Computed values

DFT-HSE06 gives Sn_In (site 1 of 3) in Ag₂In [P6̄m2, hexagonal] (1-in-16 replacement) (remark: doubtful) a mean density of states in a window of roughly ±0.4 eV centred on E_F of 0.224 states/eV per atom.

PBEsol+SOC gives N_O (site 1 of 8) in Mg₃ZnO₄ [R3m, rhombohedral] (4.17% N doping) a total magnetization of the cell of 1.001 μ_B, a largest local spin magnetic moment μ_spin of 0.343 μ_B and a maximum absolute site-resolved orbital moment m_orb of 0.005 μ_B.

mBJ gives ZnAlNO [Pca2₁, orthorhombic] a lowest photon energy hν with α ≥ 10 μm⁻¹ of 5.138 eV, an optical reflectance for 589 nm light of 9.274 %, an optical constant n at 589 nm of 1.876, an Im(ñ) at 589 nm of 0.000, an optical constant n at 193 nm of 2.119 and an Im(ñ) at 193 nm of 0.287.

HSE12 predicts that a neutral Kr interstitial in Zr2S [P63/mmc] (24-atom cell) has a mean density of states in a window of roughly ±0.4 eV centred on E_F of 0.350 states/eV per atom.

PBEsol+U gives cobalt metastannate [R3̄, rhombohedral] a largest local spin magnetic moment μ_spin of 2.742 μ_B.

DFT-PBEsol gives ScCo₂ [P6₃/mmc, hexagonal] a volume per atom of 12.9 Å³ per atom. Experiment gives ScCo2 (Fd-3m) a volume of 13.63 Å³/atom (diffraction).

HISS predicts that the (100) facet of GdCuOSe [P4/nmm, tetragonal] (d_slab = 7.8 Å) has a calculated band gap E_g of 2.25 eV.

AM05 predicts that Ni_Cu in LaCu₄Ga [F4̄3m, cubic] (1-in-16 replacement) (remark: doubtful: it includes the strain energy of another functional's geometry) has a substitutional energy of 0.04 eV.

AM05 gives KZnP [P6̄m2, hexagonal] a calculated widest gap in the density of states around E_F of 0.878 eV and a calculated energy of the lowest unoccupied state relative to the highest occupied state of 0.878 eV.

vdW-DF-C09 gives the (110) facet of Ir₄CuAl₅ [P4/mmm, tetragonal] (d_slab = 8.4 Å) a mean density of states in a window of roughly ±0.2 eV centred on E_F of 0.399 states/eV per atom.

DFT-HSE06 predicts that the (100) facet of Pd₂AuGa₂ [P4/mbm, tetragonal] (d_slab = 3.6 Å) has a work function Φ of 4.30 eV.

DFT-HSE06 gives a neutral In vacancy (site 2 of 2) in InGaAl2N4 [P3m1] (48-atom cell) a calculated widest gap in the density of states around E_F of 0.503 eV, a calculated energy of the lowest unoccupied state relative to the highest occupied state of 0.412 eV, a total magnetization of the cell of 3 μ_B and a largest local spin magnetic moment μ_spin of 0.667 μ_B.

SevenNet-l3i5 (machine-learned potential) gives Ba₂Au₆Tl₃In₃ [Pm, monoclinic] a Hill shear modulus of 7.53 GPa, a VRH-averaged elastic modulus E of 21.19 GPa, a highest Γ-point phonon frequency of the simulation cell of 109.7 cm⁻¹, an E_mix (ref. BaAu₃In₃ and BaAu₃Tl₃, both Pmmn) of 7.051 meV per atom, a Poisson's ratio ν_H in the Hill approximation of 0.407 and a polycrystalline longitudinal sound velocity of 2.121 km/s.

rev-vdW-DF2 predicts that V₂Ir₃Al [P4/mmm, tetragonal] has a mean density of states in a window of roughly ±0.4 eV centred on E_F of 0.775 states/eV per atom.

DFT-HSE06 predicts that In_Nb in a sheet of niobium ditelluride (1-in-12 replacement) has a calculated energy of the lowest unoccupied state relative to the highest occupied state of 0.000 eV.

DFT-PBEsol gives SnSi₅C₆ [R3, rhombohedral] a Hill shear modulus of 160.3 GPa, a VRH-averaged elastic modulus E of 381.3 GPa, a single-crystal elastic constant C11 of 447.3 GPa and a single-crystal elastic constant C12 of 107.5 GPa.